1. ordered K0.25Na0.75In0.5Al0.5 (space group P-4m2, No. 115): PBE+D3 average DOS within approximately ±0.4 eV of the Fermi level 0.217 states/eV per atom
2. L10 MnPt: LDA (remark: not the ground state) calculated band gap 0.00 eV [measured: band gap = 0 eV (metallic, no gap)]
3. Hg2MgS2Se (space group P3m1, No. 156), (11-20) face, 6.4 Å film: PBE calculated band gap 1.32 eV
4. ordered In0.5Ga0.5Se (space group Cm, No. 8), 2D form, 1 layer: PBE+D3 (remark: doubtful: it includes the strain energy of another functional's geometry) formation energy from the elements -0.52 eV per atom
5. 4H-SnS2 (space group P63mc), sheet, 2 layers: r2SCAN+rVV10 electron affinity 5.31 eV [measured: SnS2 (P-3m1): electron affinity = 4.16 eV (single crystal, 300 K, slight surface contamination, possible band bending, XPS and IPES)]
6. WCoP (space group Pnma, No. 62), (010) face, 7.4 Å film: BLYP average DOS within approximately ±0.2 eV of the Fermi level 0.926 states/eV per atom
7. Ga3PAs2 (space group Imm2): PBE+D4 calculated band gap 0.59 eV
8. ordered In0.25Ga0.75Sb0.75As0.25 (space group Amm2, No. 38), neutral Cu in an interstitial position (Cu_i), 32-atom cell, from the pure elements: r2SCAN+D3(BJ)-ATM defect formation enthalpy ΔHf 1.44 eV